In2CF2 (P-3m1); LDA; bulk modulus: 137 GPa
Br2 Cl2 Li2 Mg1 (Cmmm); HSE06; bulk modulus: 24 GPa
V-Pd-Al compound VPdAl2 (P4/mmm); PBEsol; bulk modulus: 159 GPa
Cu2 La1 Lu1 O2 S2 (P4mm); PBEsol+U; bulk modulus: 94 GPa
Mg2Zn2Se3Te (Cm); PBEsol; bulk modulus: 50 GPa
Ge2 O7 Ti2 (C2/m); PBEsol; bulk modulus: 150 GPa
TlMgZnBO3Br2 (R3); PBE0; bulk modulus: 35 GPa
magnesium zinc yttrium silicide Mg3ZnY2Si4 (Fmmm); PET-MAD-S 1.6 (machine-learned potential); bulk modulus: 74 GPa
α-MgSO4; r2SCAN; bulk modulus: 80 GPa [lab value: bulk modulus = 64.11 GPa (neutron powder diffraction to 6.4 GPa at room temperature)]
C2 Ga1 Sc4 Zn1 Zr2 (I4/mmm); HSE06; bulk modulus: 119 GPa
Ag2 Al1 In1 Se6 Zn2 (P1); PBEsol; bulk modulus: 59 GPa
Ti-Pd compound Ti5Pd (P4/mmm); PBEsol; bulk modulus: 130 GPa